DFT results

[r2SCAN] In4GaP3As2 (R3m), uniaxial strain ∥ [11-20]: +1.5%: lowest optical-branch frequency at the BZ center (negative for an imaginary mode) = 35.01 cm^-1
[PBEsol] MgCd5S6 (Cm): average volume per atom = 24 Å^3/atom
[r2SCAN] InGa5Sb6 (P3m1): lowest optical-branch frequency at the BZ center (negative for an imaginary mode) = 28.07 cm^-1
[PET-OMat-S (machine-learned potential)] Cu2HgSiSTe2Se (Cm), +2.4% shear, axes [001] and [010] (remark: without LO-TO splitting): highest Γ-point phonon frequency = 440 cm^-1
[PBEsol] Mg5Se4Te (R3m): theoretical direct band gap = 1.436 eV
[AFQMC] POF (P1): E_coh = 4.369 eV atom⁻¹
[PET-OMAD-S (machine-learned potential)] SrPd2Si2 (I4/mmm): formation enthalpy = -0.8 eV atom⁻¹
[PBEsol] Sc2AlGaN4 (C2/m): average volume per atom = 10 Å^3/atom
[r2SCAN] B2NP (P3m1), at 16 GPa: lowest optical-branch frequency at the BZ center (negative for an imaginary mode) = 280.1 cm^-1
[r2SCAN] Sr4SnTe5 (I4/mmm): ρ = 5.002 g/cm3, mean distance to the closest neighbouring atom = 3.295 angstrom, a-axis lattice constant = 4.697 angstrom, lattice parameter c = 33.32 angstrom, ⟨dNN⟩ (Sr site, 6-fold coordination) = 3.331 angstrom
[r2SCAN+D3(BJ)] SnHfS4 (R3m): ρ = 5.266 g/cm3, mean distance to the closest neighbouring atom = 2.583 angstrom, a-axis lattice constant = 3.547 angstrom, lattice parameter c = 36.94 angstrom, ⟨dNN⟩ (Hf site, 6-fold coordination) = 2.567 angstrom
[HISS] MgCd2HgTe4 (P-42m): theoretical VBM–CBM gap = 1.8 eV
[PBEsol] Ta4Ti3 (P6/mmm): DOS within ~0.2 eV of EF = 1.464 states/eV per atom, GH = 25.15 GPa, Hill Young's modulus EH = 71.69 GPa, C11 = 184.8 GPa, C12 = 128.7 GPa, C13 = 146.0 GPa
[LDA] NbNi4Ga (C2/m) (remark: doubtful: it includes the strain energy of another functional's geometry): formation enthalpy = -0.3 eV atom⁻¹
[PBEsol] BaAgP (P63/mmc): average volume per atom = 25 Å^3/atom; vs observed: volume = 25.76 Å³/atom (diffraction)
[r2SCAN] NaAu3TiS4 (P-43m): average volume per atom = 23 Å^3/atom
[rSCAN] La2Co3Ge (R-3m): theoretical VBM–CBM gap = 0.0 eV
[r2SCAN] TlPF6 (R-3m): lowest optical-branch frequency at the BZ center (negative for an imaginary mode) = -41.42 cm^-1
[PBEsol] GeSiS2Se2 (C2): average volume per atom = 24 Å^3/atom
[r2SCAN+D3(BJ)] In2GaAl3As6 (P31m) (remark: doubtful: it includes the strain energy of another functional's geometry): formation enthalpy = -0.5 eV atom⁻¹
[r2SCAN] Ga3AlSb4 (Amm2) (remark: without LO-TO splitting): highest Γ-point phonon frequency = 324 cm^-1
[WC] BaInZnGa2 (F222): DOS within ~0.4 eV of EF = 0.328 states/eV per atom
[vdW-DF3-opt2] GeP2 (Pa-3), pressure: 16 GPa: average volume per atom = 15 Å^3/atom
[PBEsol] Ra2SrCaBr8 (C2/m), uniaxial strain ∥ [010]: +2%: theoretical VBM–CBM gap = 3.9 eV
[MACE-MPA-0 (machine-learned potential)] CdHgO2 (P63/mmc) (remark: without LO-TO splitting): highest Γ-point phonon frequency = 653 cm^-1
[r2SCAN] TiAuZnAl (Pmmm): formation enthalpy = -0.4 eV atom⁻¹
[r2SCAN] PbSnSSe (R3m): a-axis lattice constant = 4.241 angstrom, ρ = 6.727 g/cm3
[rVV10] ZrWS3Se (P3m1): C33 = 52.91 GPa, C44 = 15.74 GPa, Voigt-Reuss-Hill Poisson ratio ν_VRH = 0.218
[rigid-ion Morse (force field)] SrAl2O4 (Fd-3m): lowest optical-branch frequency at the BZ center (negative for an imaginary mode) = -167.9 cm^-1
[r2SCAN+SOC] ScHfSnN (P-3m1): average volume per atom = 17 Å^3/atom
[PET-MAD-S 1.6 (machine-learned potential)] LiRhTe2 (P-3m1) (remark: without LO-TO splitting): highest Γ-point phonon frequency = 296 cm^-1
[HSE06] Rb2Li2ThO4 (C2/m), +2.25% biaxial strain in (010), no Poisson relaxation: theoretical VBM–CBM gap = 4.8 eV